{"formula": "NaLi2Sb (sodium lithium antimonide)", "sg": "No. 225", "xc": "PBEsol", "volume [A^3/atom]": 19.4}
{"formula": "YNiSb (yttrium nickel antimonide)", "sg": "No. 216", "xc": "PET-OMat-S (machine-learned potential)", "volume [A^3/atom]": 21.4, "experimental value": "volume 20.96 Å³/atom (diffraction)"}
{"formula": "ordered Hg0.5Mg0.5S", "sg": "No. 160", "xc": "LDA", "volume [A^3/atom]": 23.2}
{"formula": "alpha-Sn", "sg": "Fd-3m", "case": "-2.4% uniaxial strain along [110]", "xc": "PET-OMAD-S (machine-learned potential)", "volume [A^3/atom]": 34.4, "experimental value": "unstrained Sn (Fd-3m): volume 34.19 Å³/atom (diffraction)"}
{"formula": "Mg4Ag3AuSb4", "sg": "P-43m", "xc": "PET-OMAD-S (machine-learned potential)", "volume [A^3/atom]": 22.6}
{"formula": "ordered Si0.5Sn0.5", "sg": "No. 187", "case": "+2.25% biaxial strain in the (0001) plane", "xc": "r²SCAN", "volume [A^3/atom]": 28.2}
{"formula": "ordered Sc0.5In0.5N", "sg": "No. 156", "case": "-3% biaxial strain in the (0001) plane", "xc": "PBE", "volume [A^3/atom]": 14.8}
{"formula": "Ga2AlPAs2", "sg": "I-4m2", "xc": "PBEsol", "volume [A^3/atom]": 21.9}
{"formula": "ordered Sc0.25Al0.75N", "sg": "No. 156", "xc": "MS2", "volume [A^3/atom]": 11.4}
{"formula": "wurtzite zinc(II) oxide", "case": "at 8 GPa", "xc": "LDA", "volume [A^3/atom]": 10.9, "experimental value": "ZnO (P63mc) at ambient pressure: volume 11.90 Å³/atom (298 K, diffraction)"}
{"formula": "CaF2", "sg": "Fm-3m", "case": "-3% biaxial strain in the (001) plane", "xc": "PBE", "volume [A^3/atom]": 13.4, "experimental value": "unstrained CaF2 (Fm-3m): volume 13.59 Å³/atom (diffraction)"}
{"formula": "CaSiF6", "sg": "Fm-3m", "xc": "r²SCAN", "volume [A^3/atom]": 15.3}
{"formula": "Nb3Ir", "sg": "Pm-3n", "xc": "SCAN", "volume [A^3/atom]": 16.8, "experimental value": "volume 16.92 Å³/atom (diffraction)"}
{"formula": "hexagonal Ag2O", "sg": "P-3m1", "xc": "PBE", "volume [A^3/atom]": 14.7, "experimental value": "Ag2O (Pn-3m): volume 17.98 Å³/atom (diffraction)"}
{"formula": "Na2PtH4", "sg": "I4/mmm", "case": "-1% biaxial strain in the (001) plane", "xc": "r²SCAN", "volume [A^3/atom]": 12.6, "experimental value": "unstrained Na2PtH4 (I4/mmm): volume 13.49 Å³/atom (diffraction)"}
{"formula": "In4Sb3N", "sg": "P-43m", "xc": "PBEsol", "volume [A^3/atom]": 28.8}